First-principles data

[PET-MAD-S 1.6 (machine-learned potential)] Hf3Zr2N5 (No. 12): bulk elastic modulus = 219 GPa
[PET-OMat-S (machine-learned potential)] Ni2Al5 (P63/mmc), neutral Ni vacancy (9-fold site), 28-atom cell, Al-rich: formation energy E_f = 0.44 eV
[PET-OMat-S (machine-learned potential)] milotaite (PdSbSe), (001) surface, 9.5 Å thick film: γ_surf = 0.39 J m-2
[DFT-PBE] Rh2O3(II)-type indium(III) oxide: volume = 12.7 Å³/atom [experiment: In2O3 (R-3c): volume = 12.61 Å³/atom (diffraction)]
[DFT-PBEsol] InAlPAs (Pmm2), Zn substituting for Al (site 1 of 3), 1 in 6: calculated maximum bandgap in the neighbourhood of the Fermi energy = 0.698 eV, calculated HOMO-LUMO gap = 0.000 eV
[DFT-r2SCAN] Li8CeO6 (No. 148), neutral V_Li defect (3-fold site), 30-atom simulation cell, with respect to the elemental phases (remark: doubtful: it includes the strain energy of another functional's geometry): formation energy E_f = 4.30 eV
[DFT-PBEsol] hafnium titanate(100) surface (No. 119), 9.7 Å thick film: conduction band minimum below the vacuum level = 4.10 eV
[r²SCAN+D3(BJ)] Zn2PBr (No. 156), freestanding sheet, 2-layer: mean nearest-neighbour distance = 2.353 angstrom, thickness t measured between outermost atomic centres = 10.54 angstrom, mean interlayer spacing ⟨d⟩ = 6.868 angstrom
[PET-OMat-S (machine-learned potential)] FeCoNi2(110) surface (No. 47), 6.0 Å thick film: γ_surf = 2.11 J m-2
[DFT-PBE] Co2NiSi6 (I4/mmm), (100) surface, 3.8 Å film: vacuum work function = 4.71 eV
[DFT-PBEsol] Ag2Cd(001) surface (No. 71), 18.0 Å thick film: D(E) averaged from about 0.2 eV below to about 0.2 eV above EF = 0.309 states/eV per atom
[PBE+D3(BJ)] AlN (F-43m), Si substituting for N, 1 in 16: total magnetic moment per cell = 1 μB, largest local spin magnetic moment μ_spin = 0.487 μB
[PET-OMat-S (machine-learned potential)] europium(II) oxide(001) surface (No. 225), 5.1 Å thick film: γ_surf = 0.27 J m-2
[DFT-r2SCAN] HfTa2Nb3N6 (No. 6), neutral V_Nb defect (site 1 of 3), 24-site supercell: D(E) averaged from about 0.4 eV below to about 0.4 eV above EF = 0.251 states/eV per atom
[DFT-PBEsol] LiBeAs(100) surface (No. 129), 3.7 Å thick film: calculated electronic band gap = 1.42 eV
[DFT-PBE] β1-PdZn(101) surface, 8.9 Å thick film: mean nearest-neighbour distance = 2.628 angstrom, slab thickness d between the centres of the outermost atoms = 6.881 angstrom, shortest interatomic distance = 2.595 angstrom
[WC] AgAsO2(001) surface (No. 5), 6.3 Å thick film: ionization energy = 5.15 eV
[DFT-PBEsol] Sn2S3Se (Imm2), Al substituting for Sn (next to 5 S and 1 Se), 12.5% Al: calculated HOMO-LUMO gap = 0.000 eV
[r²SCAN+D3(BJ)] zircon-type hafnium orthosilicate, neutral V_Si defect, 36-atom simulation cell, with respect to the elemental phases (remark: doubtful: it includes the strain energy of another functional's geometry): formation energy E_f = 16.09 eV
[PBE+D3(BJ)] Ga2AlPAs2 (P3m1): mh* (harmonic average over directions) = 0.156 m₀
[MACE-MPA-0 (machine-learned potential)] Ge5Si3 (No. 156), neutral Ge_Si defect (site 2 of 3), 32-atom cell, Ge-rich growth conditions: formation energy E_f = 0.06 eV
[DFT-PBEsol] Cu2Al3, (010) thin film, thickness ≈ 9 Å, indexed as {331} in the underlying cubic cell, In substituted for the outermost Al: calculated electronic band gap = 0.00 eV
[DFT-PBE] NaCl-type scandium antimonide(001) surface, 11.8 Å thick film: γ_surf = 0.52 J m-2
[optB88-vdW] ScSbSeTe2, neutral Sb-on-Sc antisite in a sheet, 35-atom cell, from the pure elements (remark: doubtful: it includes the strain energy of another functional's geometry): formation energy E_f = 2.85 eV